rhombohedral thallium lead iodide (space group No. 148) by DFT (r2SCAN) → volume 47.2 Å³/atom; vs expt.: TlPbI3 (Cmcm): volume = 40.81 Å³/atom (diffraction)
monoclinic Cs4AuCuAs2 (space group No. 12), +1.5% [100] uniaxial strain by DFT (PBEsol) → volume 34.0 Å³/atom
cubic TiRuAl2 (space group No. 216) by B1WC → volume 14.0 Å³/atom
Pd2Si3 (space group P63/mmc) by DFT (PBEsol) → volume 15.6 Å³/atom